We ran optB88-vdW on Bi2TeSSe [Pm] and found that its mean atomic volume is 30 Å3/atom.
We ran DFT (PBEsol) on orthorhombic Cd2SeTe2Zn [Imm2, #44] and found that its mean atomic volume is 30 Å3/atom.
We ran EAM (force field) on Fe3Mo [Fm-3m] and found that its mean atomic volume is 12 Å3/atom.
When monoclinic Ag2Al5Cu2Ni [Cm, #8] is calculated with MACE-MPA-0 (machine-learned potential), the mean atomic volume is 15 Å3/atom.
We ran DFT-LDA on monoclinic Al3CoGa3NiPt2 [Pm, #6] and found that its mean atomic volume is 14 Å3/atom.
When BaTiO3 (Pm-3m) is measured, the volume is 12.86 Å³/atom (diffraction). We ran AM05 on cubic BaTiO3 (barium titanate) [Pm-3m, #221] and found that its mean atomic volume is 13 Å3/atom.
We ran CHGNet 0.3.0 (machine-learned potential) on orthorhombic CdMg2Te5Zn2 [Imm2, #44] and found that its mean atomic volume is 33 Å3/atom.
We ran DFT (PBEsol) on orthorhombic Al2AsIn2P3 [Amm2, #38] and found that its mean atomic volume is 23 Å3/atom.
We ran PET-OMat-S (machine-learned potential) on V2FePd [P4/mmm] and found that its mean atomic volume is 13 Å3/atom.
We ran DFT (PBEsol) on ZrWN2 [P-6] and found that its mean atomic volume is 11 Å3/atom.
When trigonal CdF9K3Mg2 [P-3m1, #164] is calculated with DFT (r2SCAN), the mean atomic volume is 14 Å3/atom.
Experiment gives MgIn (P4/mmm) a volume of 23.03 Å³/atom (diffraction). When MgIn [R-3m] is calculated with DFT-LDA, the mean atomic volume is 22 Å3/atom.
We ran DFT (PBE) on SnSiO4 [P21/c] and found that its mean atomic volume is 10 Å3/atom.
In the lab, Cr2Ta (P63/mmc) shows a volume of 14.11 Å³/atom (diffraction). We ran DFT (PBEsol) on hexagonal Laves phase Cr2Ta and found that its mean atomic volume is 13 Å3/atom.
We ran DFT-LDA on Nb4S3Se4Te [Cm] and found that its mean atomic volume is 21 Å3/atom.
When cubic ordered Al0.75Ga0.25P [P-43m, #215] is calculated with DFT (PBE), the mean atomic volume is 21 Å3/atom.